Calculated properties

We ran HISS on WP2 (C2/m) and found that its density of states within about 0.4 eV of the Fermi level is 0.218 states/eV per atom.
We ran rVV10 on PdTe4 (P-1, #2) and found that its density of states within about 0.4 eV of the Fermi level is 0.556 states/eV per atom.
We ran PET-OMAD-S (machine-learned potential) on K4Cd2PbSn (Amm2, #38) and found that its shear modulus (Hill average) is 7.62 GPa, its Young's modulus (Hill average) is 19.17 GPa, its highest zone-centre vibration of the computed cell is 175.5 cm⁻¹, its Poisson's ratio (Hill average) is 0.257, its longitudinal speed of sound in a polycrystal is 2.423 km/s and its transverse speed of sound in a polycrystal is 1.385 km/s.
When a neutral Se vacancy (next to 1 Al, 1 In and 1 Zn) in Zn3InAlSe6 (R3) (33-atom cell, from the pure elements) is calculated with hybrid DFT (HSE06), the defect formation energy is 2.62 eV.
When Ca4Cu (Pm-3m, #221) is calculated with DFT (PBEsol) (remark: doubtful), the density of states within about 0.4 eV of the Fermi level is 1.053 states/eV per atom.
We ran DFT (PBEsol) on PdSbF6 (Fm-3m, #225) and found that its energy of formation is -1.78 eV/atom.
When PbCu2O2 (I41/amd) is calculated with hybrid DFT (HSE06), the calculated band gap is 1.71 eV. Experimentally, PbCu2O2 (C2/c) has a band gap of 1.7 eV (powder, optical measurement).
When the (100) surface plane of UIr2Si2 (P4/nmm, #129) (4.1-Å-thick slab) is calculated with DFT (PBEsol) (remark: not the ground state), the work function is 3.62 eV.